| formula | symmetry | functional | result | experiment |
|---|---|---|---|---|
| GaSc4Se2S | P2/m, monoclinic | r2SCAN | plasma frequency 3.60 eV; rms Fermi velocity ⟨v_F²⟩^(1/2) 5.05 ×10⁵ m/s; resistivity–mean free path product (ρλ) 20.3 ×10⁻¹⁶ Ω m²; smallest intraband plasma frequency 3.24 eV; ωp,max 3.78 eV; resistivity scaling figure of merit ρλ for the best axis 17.9 ×10⁻¹⁶ Ω m² | - |
| La2Pd3Zn2 | Cmcm | r2SCAN | plasma frequency 3.21 eV; rms Fermi velocity ⟨v_F²⟩^(1/2) 3.82 ×10⁵ m/s; resistivity–mean free path product (ρλ) 19.5 ×10⁻¹⁶ Ω m²; smallest intraband plasma frequency 2.99 eV; ωp,max 3.34 eV; resistivity scaling figure of merit ρλ for the best axis 18.2 ×10⁻¹⁶ Ω m² | - |
| CoTi3Hf3Te2 | P-62m, hexagonal | r2SCAN | plasma frequency 2.41 eV; rms Fermi velocity ⟨v_F²⟩^(1/2) 2.74 ×10⁵ m/s; resistivity–mean free path product (ρλ) 24.4 ×10⁻¹⁶ Ω m²; smallest intraband plasma frequency 1.25 eV; ωp,max 3.78 eV; resistivity scaling figure of merit ρλ for the best axis 10.2 ×10⁻¹⁶ Ω m² | - |
| BiAuSr | P63/mmc, hexagonal | r²SCAN+rVV10 | plasma frequency 1.41 eV; rms Fermi velocity ⟨v_F²⟩^(1/2) 7.29 ×10⁵ m/s; resistivity–mean free path product (ρλ) 194 ×10⁻¹⁶ Ω m²; smallest intraband plasma frequency 0.62 eV; ωp,max 1.67 eV; resistivity scaling figure of merit ρλ for the best axis 143 ×10⁻¹⁶ Ω m² | - |
| GdSr2O4 | Pbam, orthorhombic | r2SCAN | plasma frequency 0.88 eV; rms Fermi velocity ⟨v_F²⟩^(1/2) 1.30 ×10⁵ m/s; resistivity–mean free path product (ρλ) 93.4 ×10⁻¹⁶ Ω m²; smallest intraband plasma frequency 0.57 eV; ωp,max 1.23 eV; resistivity scaling figure of merit ρλ for the best axis 50.9 ×10⁻¹⁶ Ω m² | - |
| RhMnCuSe4 | Imma, orthorhombic | r2SCAN | plasma frequency 1.82 eV; rms Fermi velocity ⟨v_F²⟩^(1/2) 2.59 ×10⁵ m/s; resistivity–mean free path product (ρλ) 40.6 ×10⁻¹⁶ Ω m²; smallest intraband plasma frequency 1.61 eV; ωp,max 2.06 eV; resistivity scaling figure of merit ρλ for the best axis 35.7 ×10⁻¹⁶ Ω m² | - |
| SrScP2O8 | C2/m, monoclinic | r2SCAN | plasma frequency 1.16 eV; rms Fermi velocity ⟨v_F²⟩^(1/2) 1.60 ×10⁵ m/s; resistivity–mean free path product (ρλ) 60.2 ×10⁻¹⁶ Ω m²; smallest intraband plasma frequency 0.69 eV; ωp,max 1.48 eV; resistivity scaling figure of merit ρλ for the best axis 36.8 ×10⁻¹⁶ Ω m² | - |
| InPt3Sb2 | Cmcm, orthorhombic | r2SCAN | plasma frequency 5.22 eV; rms Fermi velocity ⟨v_F²⟩^(1/2) 7.82 ×10⁵ m/s; resistivity–mean free path product (ρλ) 15.1 ×10⁻¹⁶ Ω m²; smallest intraband plasma frequency 4.87 eV; ωp,max 5.56 eV; resistivity scaling figure of merit ρλ for the best axis 12.7 ×10⁻¹⁶ Ω m² | - |
| SmRu2CP | Cmcm | r2SCAN | plasma frequency 3.06 eV; rms Fermi velocity ⟨v_F²⟩^(1/2) 4.24 ×10⁵ m/s; resistivity–mean free path product (ρλ) 23.7 ×10⁻¹⁶ Ω m²; smallest intraband plasma frequency 2.24 eV; ωp,max 3.86 eV; resistivity scaling figure of merit ρλ for the best axis 15.5 ×10⁻¹⁶ Ω m² | - |
| Zn4Rh4La3 | Immm, orthorhombic | r2SCAN | plasma frequency 3.40 eV; rms Fermi velocity ⟨v_F²⟩^(1/2) 4.32 ×10⁵ m/s; resistivity–mean free path product (ρλ) 19.8 ×10⁻¹⁶ Ω m²; smallest intraband plasma frequency 2.54 eV; ωp,max 3.94 eV; resistivity scaling figure of merit ρλ for the best axis 15.0 ×10⁻¹⁶ Ω m² | - |
| L10 AuAg | P4/mmm, tetragonal | r2SCAN | plasma frequency 8.83 eV; rms Fermi velocity ⟨v_F²⟩^(1/2) 14.0 ×10⁵ m/s; resistivity–mean free path product (ρλ) 9.13 ×10⁻¹⁶ Ω m²; smallest intraband plasma frequency 8.37 eV; ωp,max 9.05 eV; resistivity scaling figure of merit ρλ for the best axis 8.63 ×10⁻¹⁶ Ω m² | Au0.5Ag0.5 (alloy, Fm-3m): plasma energy 9.02 eV (film, Drude term of a Drude plus two-critical-point model) |
| SnRh2S3 | P-3m1, trigonal | r2SCAN | plasma frequency 1.65 eV; rms Fermi velocity ⟨v_F²⟩^(1/2) 3.67 ×10⁵ m/s; resistivity–mean free path product (ρλ) 69.7 ×10⁻¹⁶ Ω m²; smallest intraband plasma frequency 1.55 eV; ωp,max 1.69 eV; resistivity scaling figure of merit ρλ for the best axis 66.3 ×10⁻¹⁶ Ω m² | - |
| Y2Ni5Si4 | Fmmm | r2SCAN | plasma frequency 3.70 eV; rms Fermi velocity ⟨v_F²⟩^(1/2) 3.54 ×10⁵ m/s; resistivity–mean free path product (ρλ) 13.1 ×10⁻¹⁶ Ω m²; smallest intraband plasma frequency 3.40 eV; ωp,max 4.03 eV; resistivity scaling figure of merit ρλ for the best axis 10.2 ×10⁻¹⁶ Ω m² | - |
| Al3PtSr3Ge2 | P-62m, hexagonal | r2SCAN | plasma frequency 2.88 eV; rms Fermi velocity ⟨v_F²⟩^(1/2) 4.43 ×10⁵ m/s; resistivity–mean free path product (ρλ) 29.3 ×10⁻¹⁶ Ω m²; smallest intraband plasma frequency 2.17 eV; ωp,max 3.17 eV; resistivity scaling figure of merit ρλ for the best axis 24.1 ×10⁻¹⁶ Ω m² | - |
| ZnRhNiNb | I-4m2, tetragonal | r2SCAN | plasma frequency 1.83 eV; rms Fermi velocity ⟨v_F²⟩^(1/2) 2.41 ×10⁵ m/s; resistivity–mean free path product (ρλ) 52.3 ×10⁻¹⁶ Ω m²; smallest intraband plasma frequency 1.39 eV; ωp,max 2.01 eV; resistivity scaling figure of merit ρλ for the best axis 47.3 ×10⁻¹⁶ Ω m² | - |
| Sn3PdRh2La3 | P-62m, hexagonal | r2SCAN | plasma frequency 2.95 eV; rms Fermi velocity ⟨v_F²⟩^(1/2) 3.97 ×10⁵ m/s; resistivity–mean free path product (ρλ) 24.3 ×10⁻¹⁶ Ω m²; smallest intraband plasma frequency 2.41 eV; ωp,max 3.82 eV; resistivity scaling figure of merit ρλ for the best axis 15.3 ×10⁻¹⁶ Ω m² | - |
| IrTi2Te6 | C2/m, monoclinic | r²SCAN+rVV10 | plasma frequency 2.12 eV; rms Fermi velocity ⟨v_F²⟩^(1/2) 4.47 ×10⁵ m/s; resistivity–mean free path product (ρλ) 55.4 ×10⁻¹⁶ Ω m²; smallest intraband plasma frequency 0.56 eV; ωp,max 3.48 eV; resistivity scaling figure of merit ρλ for the best axis 21.5 ×10⁻¹⁶ Ω m² | - |
| La3MgCu3 | Cmcm | r2SCAN | plasma frequency 2.70 eV; rms Fermi velocity ⟨v_F²⟩^(1/2) 3.04 ×10⁵ m/s; resistivity–mean free path product (ρλ) 22.4 ×10⁻¹⁶ Ω m²; smallest intraband plasma frequency 2.43 eV; ωp,max 3.05 eV; resistivity scaling figure of merit ρλ for the best axis 18.8 ×10⁻¹⁶ Ω m² | - |
| SnIr8La3 | R3m, rhombohedral | r2SCAN | plasma frequency 2.37 eV; rms Fermi velocity ⟨v_F²⟩^(1/2) 2.01 ×10⁵ m/s; resistivity–mean free path product (ρλ) 19.1 ×10⁻¹⁶ Ω m²; smallest intraband plasma frequency 2.31 eV; ωp,max 2.40 eV; resistivity scaling figure of merit ρλ for the best axis 18.6 ×10⁻¹⁶ Ω m² | - |
| BaPdGe | P213 | r2SCAN | plasma frequency 2.13 eV; rms Fermi velocity ⟨v_F²⟩^(1/2) 4.54 ×10⁵ m/s; resistivity–mean free path product (ρλ) 49.6 ×10⁻¹⁶ Ω m² | - |
| Al5Mn2Zr | I4/mmm, tetragonal | r2SCAN | plasma frequency 3.01 eV; rms Fermi velocity ⟨v_F²⟩^(1/2) 4.14 ×10⁵ m/s; resistivity–mean free path product (ρλ) 25.1 ×10⁻¹⁶ Ω m²; smallest intraband plasma frequency 2.01 eV; ωp,max 3.40 eV; resistivity scaling figure of merit ρλ for the best axis 20.7 ×10⁻¹⁶ Ω m² | - |
| Zr6RuIr5 | P2/m | r2SCAN | plasma frequency 4.21 eV; rms Fermi velocity ⟨v_F²⟩^(1/2) 4.39 ×10⁵ m/s; resistivity–mean free path product (ρλ) 13.3 ×10⁻¹⁶ Ω m²; smallest intraband plasma frequency 3.44 eV; ωp,max 4.84 eV; resistivity scaling figure of merit ρλ for the best axis 9.87 ×10⁻¹⁶ Ω m² | - |
| AgPtLa | Pmma, orthorhombic | r2SCAN | plasma frequency 3.93 eV; rms Fermi velocity ⟨v_F²⟩^(1/2) 4.88 ×10⁵ m/s; resistivity–mean free path product (ρλ) 16.7 ×10⁻¹⁶ Ω m²; smallest intraband plasma frequency 3.24 eV; ωp,max 4.35 eV; resistivity scaling figure of merit ρλ for the best axis 13.8 ×10⁻¹⁶ Ω m² | - |
| Zr2AsPS2 | Imm2, orthorhombic | r2SCAN | plasma frequency 1.59 eV; rms Fermi velocity ⟨v_F²⟩^(1/2) 3.24 ×10⁵ m/s; resistivity–mean free path product (ρλ) 70.7 ×10⁻¹⁶ Ω m²; smallest intraband plasma frequency 0.76 eV; ωp,max 2.50 eV; resistivity scaling figure of merit ρλ for the best axis 30.6 ×10⁻¹⁶ Ω m² | - |
| Ru2Y2Ge2C | C2/m, monoclinic | r2SCAN | plasma frequency 3.14 eV; rms Fermi velocity ⟨v_F²⟩^(1/2) 3.60 ×10⁵ m/s; resistivity–mean free path product (ρλ) 20.0 ×10⁻¹⁶ Ω m²; smallest intraband plasma frequency 2.58 eV; ωp,max 3.71 eV; resistivity scaling figure of merit ρλ for the best axis 14.7 ×10⁻¹⁶ Ω m² | - |
| InPt9Sc2 | P4/mmm, tetragonal | r2SCAN | plasma frequency 4.20 eV; rms Fermi velocity ⟨v_F²⟩^(1/2) 3.78 ×10⁵ m/s; resistivity–mean free path product (ρλ) 11.7 ×10⁻¹⁶ Ω m²; smallest intraband plasma frequency 3.86 eV; ωp,max 4.36 eV; resistivity scaling figure of merit ρλ for the best axis 10.7 ×10⁻¹⁶ Ω m² | - |
| Ir3InTe5 | P2/m, monoclinic | r2SCAN | plasma frequency 1.99 eV; rms Fermi velocity ⟨v_F²⟩^(1/2) 4.10 ×10⁵ m/s; resistivity–mean free path product (ρλ) 52.4 ×10⁻¹⁶ Ω m²; smallest intraband plasma frequency 1.19 eV; ωp,max 2.47 eV; resistivity scaling figure of merit ρλ for the best axis 33.0 ×10⁻¹⁶ Ω m² | - |
| PtZr2Hf | Imm2, orthorhombic | r2SCAN | plasma frequency 3.97 eV; rms Fermi velocity ⟨v_F²⟩^(1/2) 3.41 ×10⁵ m/s; resistivity–mean free path product (ρλ) 12.0 ×10⁻¹⁶ Ω m²; smallest intraband plasma frequency 2.81 eV; ωp,max 4.92 eV; resistivity scaling figure of merit ρλ for the best axis 8.62 ×10⁻¹⁶ Ω m² | - |
| AlGaPd2Sr | P4/nmm, tetragonal | r2SCAN | plasma frequency 5.02 eV; rms Fermi velocity ⟨v_F²⟩^(1/2) 6.55 ×10⁵ m/s; resistivity–mean free path product (ρλ) 13.5 ×10⁻¹⁶ Ω m²; smallest intraband plasma frequency 3.12 eV; ωp,max 5.74 eV; resistivity scaling figure of merit ρλ for the best axis 10.2 ×10⁻¹⁶ Ω m² | - |
| Pd5Sr2Ge3 | Ibam, orthorhombic | r2SCAN | plasma frequency 3.05 eV; rms Fermi velocity ⟨v_F²⟩^(1/2) 4.00 ×10⁵ m/s; resistivity–mean free path product (ρλ) 23.1 ×10⁻¹⁶ Ω m²; smallest intraband plasma frequency 2.42 eV; ωp,max 3.95 eV; resistivity scaling figure of merit ρλ for the best axis 14.5 ×10⁻¹⁶ Ω m² | - |
| BiRhMg4 | C2/c, monoclinic | r2SCAN | plasma frequency 2.39 eV; rms Fermi velocity ⟨v_F²⟩^(1/2) 4.32 ×10⁵ m/s; resistivity–mean free path product (ρλ) 40.4 ×10⁻¹⁶ Ω m²; smallest intraband plasma frequency 1.81 eV; ωp,max 2.96 eV; resistivity scaling figure of merit ρλ for the best axis 28.5 ×10⁻¹⁶ Ω m² | - |
| IrLaAsF | P4/nmm, tetragonal | r2SCAN | plasma frequency 1.10 eV; rms Fermi velocity ⟨v_F²⟩^(1/2) 2.44 ×10⁵ m/s; resistivity–mean free path product (ρλ) 105 ×10⁻¹⁶ Ω m²; smallest intraband plasma frequency 0.88 eV; ωp,max 1.20 eV; resistivity scaling figure of merit ρλ for the best axis 86.1 ×10⁻¹⁶ Ω m² | - |